Calculated properties

Calculations on ZnMg₃Si₄N₈ (P1) with HSE06 (remark: doubtful: it includes the strain energy of another functional's geometry) yield a ΔE_mix vs. Pna21 MgSiN₂ and Pna21 ZnSiN₂ of -1.774 meV per atom.

Calculations on the (110) surface of NiSi2 (Fm-3m) (9.6 Å film) with PBE yield an average nearest-neighbor distance of 2.327 Å, a height difference between the highest and lowest nuclei in the film of 7.792 Å and a shortest interatomic distance of 2.286 Å.

Calculations on CuCoHf₂Ge₂ (R3m) with PBEsol yield a Hill shear modulus of 82.21 GPa, a VRH Young's modulus of 208.3 GPa, an elastic tensor component C11 of 262.3 GPa, an elastic tensor component C12 of 94.05 GPa and an elastic tensor component C13 of 93.15 GPa.

With LDA, we obtain for neutral Si_Co (next to 7 Si and 1 V) in NiCoVSi₃ (R3m) (36-atom simulation cell) an average DOS within approximately ±0.4 eV of the Fermi level of 0.526 states/eV per atom.

In experiments on GaN (P63mc), the volume is 11.52 Å³/atom (diffraction). Calculations on zinc blende gallium nitride (F4̄3m) with PBE yield a cell volume per atom of 11.8 Å3/atom.

With rev-vdW-DF2, we obtain for MgPb3O4 (I4mm) a unit-cell parameter a of 5.693 Å, a unit-cell edge length c of 9.617 Å, a mass density of 7.565 g/cc, an average nearest-neighbor distance of 2.135 Å and an avg. interlayer spacing of 4.808 Å.

With MACE-MPA-0 (machine-learned potential), we obtain for the (101̄0) surface plane of zirconium monogermanide (ZrGe) (P6₃/mmc) (slab thickness = 13.2 Å) a surface energy per unit area of 1.13 J/m².

Calculations on HgCd₄Te₅ (1 0 0) (Imm2) (slab thickness = 9.4 Å) with Stillinger-Weber (force field) yield a surface energy per unit area of 0.56 J/m².

With PBEsol, we obtain for Cu substituting for Zn in ZnCr2O4 (I41/amd) (1 in 4) a unit-cell parameter a of 5.901 Å, a unit-cell edge length c of 8.090 Å, an average bond length at the dopant site (4 nearest neighbors) of 1.966 Å and a ΔV/V (per-atom volumes) of -0.599 %.

With PET-MAD-S 1.6 (machine-learned potential), we obtain for Sb substituting for Si in TiTaSi2 (Immm) (1 in 16) a ΔE_sub of 0.82 eV.

With r2SCAN, we obtain for TaTiGe₂Si₂ (1 0 0) (C2) (slab thickness = 8.5 Å) a surface energy per unit area of 1.73 J/m².

Calculations on a (110) thin film of CuPtZr₂ (ca. 9 Å thick, outermost copper exchanged for gold) with PBE yield an average DOS within approximately ±0.2 eV of the Fermi level of 0.893 states/eV per atom.

With MACE-MPA-0 (machine-learned potential), we obtain for CdAs (0 0 1) (Pbca) (slab thickness = 4.1 Å) a surface energy per unit area of 0.37 J/m².

Calculations on Ni₂Co₂W₃Mn (Fmm2) with LDA yield a mean nearest-neighbour (NN) distance of tungsten for a coordination number of 12 of 2.579 Å.

Calculations on Si substituting for Al (site 2 of 3) in GaAlN2 (P3m1) (1 in 12) with r2SCAN yield a unit-cell parameter a of 3.148 Å, a unit-cell edge length c of 15.31 Å, an average bond length at the dopant site (4 nearest neighbors) of 1.799 Å and a ΔV/V (per-atom volumes) of 0.319 %.

With PBEsol, we obtain for a (110) thin film of CuAu (ca. 10 Å thick, outermost gold exchanged for gallium) (remark: doubtful) an average DOS within approximately ±0.2 eV of the Fermi level of 0.327 states/eV per atom.

Calculations on Sb_Te in Cd₂SeTe (P4̄m2) (with 12.5% antimony) with PBEsol yield a unit-cell parameter a of 4.444 Å, a unit-cell edge length c of 6.296 Å, an average bond length at the dopant site (4 nearest neighbors) of 2.732 Å and a ΔV/V (per-atom volumes) of -0.201 %.

Calculations on a two-dimensional crystal of MoWTe₄ (Pmma) (layer count 3) with rev-vdW-DF2 (remark: doubtful) yield a conduction-band effective mass of 0.56 m_0.

Calculations on Na₂KCl₃ (0 1 0) (Immm) (slab thickness = 11.8 Å) with PBE yield a calculated E_gap of 5.04 eV.

Calculations on Hf₂SiGeO₈ (P4̄m2) with MACE-MPA-0+D3(BJ) (machine-learned potential) yield a cell volume per atom of 24.3 Å3/atom.

Calculations on CsRbLa2Si8 (C2) with PBEsol yield a mean nearest-neighbour (NN) distance of cesium for a coordination number of 20 of 3.692 Å and a mean nearest-neighbour (NN) distance of rubidium for a coordination number of 20 of 3.687 Å.

Calculations on Ga₄As₃P (P4̄3m) with PBE yield a polycrystalline longitudinal elastic wave velocity vl of 5.029 km/s, a polycrystalline transverse sound velocity of 2.989 km/s and an elastic Debye temperature θD of 346.6 K.

Calculations on Cu₂SeSO₈ (Amm2) with PBE yield a calculated E_gap of 0.00 eV.

Calculations on a vanadium atom occupying a W lattice site in a sheet of tungsten disulfide (WS₂) (in-plane strain εxx = εyy = +0.5%, 14.3% V) with HSE06 (remark: doubtful) yield an electron affinity (EA) of 5.65 eV.

With PET-OMAD-S (machine-learned potential), we obtain for CdPb₄Te₅ (I4/m) an elastic tensor component C44 of 9.43 GPa, a ν (Hill average) of 0.298, a polycrystalline longitudinal elastic wave velocity vl of 2.886 km/s, a polycrystalline transverse sound velocity of 1.547 km/s and an elastic Debye temperature θD of 161.9 K.

Calculations on a (100) thin film of lithium vanadium oxyfluoride (Li₂VO₂F) (approximately 9 Å thick, indexed in the ordered unit cell, with Ni on the outermost V sites) with r2SCAN (remark: doubtful) yield a work function Φ of 3.63 eV.

Calculations on Al_Zn in Cd₃ZnO₄ (P4̄3m) (1 in every 4 substituted) with MACE-MPA-0 (machine-learned potential) yield a ΔE_sub of -4.13 eV.

Calculations on BiSbS₃ (Cm) with r2SCAN+D3(BJ) yield a hole effective mass (harmonic mean over directions) of 2.278 m_0.

Calculations on B substituting for Si (site 1 of 2) in Sn2Si3Ge5 (I-4m2) (1 in 9) with PBE (remark: doubtful: it includes the strain energy of another functional's geometry) yield a ΔE_sub of 1.08 eV.

Calculations on a two-dimensional crystal of Sn₂HfS₅Se (Cm) (1L nanosheet) with PBE+D3(BJ) (remark: doubtful) yield an ionisation energy of 6.33 eV.

With PBE, we obtain for the (1 0 0) surface plane of sodium tetraselenophosphate (Na₃PSe₄) (P4̄2₁c) (slab thickness = 11.1 Å) an electron affinity (EA) of 3.91 eV.

Calculations on VLi₆Cl₈ (Fm3̄m) with LDA yield a calculated E_gap of 1.19 eV.